Simulation summary

crystal; space group; system; functional; remark; cell volume per atom [A^3/atom]; experiment
CoPdGe2Si2; #166; -; DFT-r2SCAN; -; 15.2; -
VAl4; Im-3m; -; MACE-MPA-0 (machine-learned potential); -; 19.8; -
CrPt6Au; #123; AFM stacking of FM (110) layers; DFT-PBEsol; -; 14.9; -
AgGaTe2; R3m; -; DFT-r2SCAN; -; 31.3; AgGaTe2 (I-42d): volume 29.51 Å³/atom (diffraction)
hexagonal FeGe; -; -; DFT-r2SCAN; doubtful; 14.8; FeGe (P213): volume 12.89 Å³/atom (diffraction)
AuRh7; #225; -1.2% axial strain in the [110] direction; SevenNet-0 (machine-learned potential); -; 14.6; -
In3Sb2As; #139; -; DFT-r2SCAN; -; 26.6; -
Pb2ZnOsO6; I4/m; -; MACE-MPA-0 (machine-learned potential); -; 13.1; -